First-principles data

HfTa (Cmmm, no. 65) | MACE-MPA-0 (machine-learned potential) (remark: doubtful: it relaxed to a cell whose proportions differ from the given one's by over 8%) | volume per atom: 20 Å^3/atom
RbFeCrF6 (Imma, no. 74) | PBE+U | heat of formation: -3.0 eV/atom
K2CuAs (Cmcm) | PET-OMAD-S (machine-learned potential) (remark: without LO-TO splitting) | highest Γ-point phonon frequency: 276 cm⁻¹
Sr2RuSnO6 (C2/m, no. 12), +3% strain applied along the [001] axis | DFT (PBE) | longest Sn–X distance (X = first-shell neighbor): 2.118 Å | average transverse strain: -0.936 %
3R-MoSSe, +2% (0001) biaxial strain, out-of-plane dimension fixed | GFN1-xTB (tight binding) (remark: doubtful: it relaxed to a cell whose proportions differ from the given one's by over 8%) | theoretical minimum direct band gap: 1.111 eV
ZnAg3 (Cmmm, no. 65) | PET-OMat-S (machine-learned potential) | volume per atom: 17 Å^3/atom
NaZnHI2 (Pmmm, no. 47) | HSE06@PBE | theoretical minimum direct band gap: 1.896 eV
cubic perovskite SrRuO3 | DFT (PBE) (remark: not the ground state) | length of lattice vector a: 3.972 Å | calculated density: 6.271 g/cm³ | ⟨dNN⟩: 2.151 Å | shortest Sr nearest-neighbour distance: 2.809 Å | longest Sr–X distance (X = first-shell neighbor): 2.809 Å; vs observed: SrRuO3 (orthorhombic perovskite, Pnma): density 6518 kg/m³
HfWO4 (P4/mmm, no. 123) | DFT (PBE) | frequency of the lowest Γ-point optical mode (negative values denote imaginary frequencies): 49.61 cm⁻¹
NiPdGe2 (P21/m) | DFT (PBE) | heat of formation: -0.4 eV/atom
YGaAlN3 (P2_1, no. 4) | DFT (PBE) | energy per atom referenced to the Cm-ordered phase with 57% unlike pairs: -2.689 meV atom⁻¹
TiAl2N3 (Cmcm) | DFT (PBE) | electronic density of states near the Fermi level (within about 0.4 eV): 0.233 states/eV per atom
CdCl2 (R-3m, no. 166), +2% equibiaxial strain in (0001) | PBE+D3 (remark: doubtful) | harmonic mean of the directional hole effective masses: 1.429 m₀
FeNi7 (Fm-3m) | EAM (force field) | polycrystalline longitudinal sound velocity: 5.579 km s⁻¹ | vt (polycrystal): 2.975 km s⁻¹ | ΘD (elastic): 445.2 K
B2NP (Cmm2), at 3 GPa | PBE+D3(BJ) | volume per atom: 12 Å^3/atom
SnMgO2 (P4mm) | r2SCAN+D3(BJ) | theoretical band gap: 1.8 eV
TiVS3Se (P3m1, no. 156) | PBE+D3(BJ) | heat of formation: -1.0 eV/atom
3C-AlN, -1% strain applied along the [001] axis | DFT (PBE) | volume per atom: 11 Å^3/atom; vs observed: unstrained AlN (P63mc): volume 10.43 Å³/atom (diffraction)
AuTlGe (P6_3mc, no. 186) | DFT (PBEsol) | electronic density of states near the Fermi level (within about 0.2 eV): 0.437 states/eV per atom
MgCo6Ge6 (P6/mmm, no. 191), +2.4% strain applied along the [11-20] axis | r2SCAN meta-GGA | length of lattice vector a: 5.025 Å | length of lattice vector c: 7.582 Å | calculated density: 8.030 g/cm³ | ⟨dNN⟩: 2.413 Å | shortest Mg nearest-neighbour distance: 2.557 Å | longest Mg–X distance (X = first-shell neighbor): 3.199 Å; vs observed: unstrained MgCo6Ge6 (P6/mmm): a = 5.071, c = 7.745 Å (diffraction)
SnBiSbTe4, ultrathin sheet | HSE03 (remark: doubtful) | EA: 4.4 eV
CsCl-type AuZn, +1% equibiaxial strain in (001) | PET-MAD-S 1.6 (machine-learned potential) (remark: without LO-TO splitting) | highest Γ-point phonon frequency: 133 cm⁻¹
HfSiC2 (P3m1, no. 156) | DFT (PBE) | volume per atom: 13 Å^3/atom
K3TaNb2O9 (Cm, no. 8), +2% (100) biaxial strain, out-of-plane dimension fixed | DFT (PBEsol) | ΔE vs. the undeformed cell: 9.393 meV atom⁻¹ | average in-plane stress (tensile positive): 5.823 GPa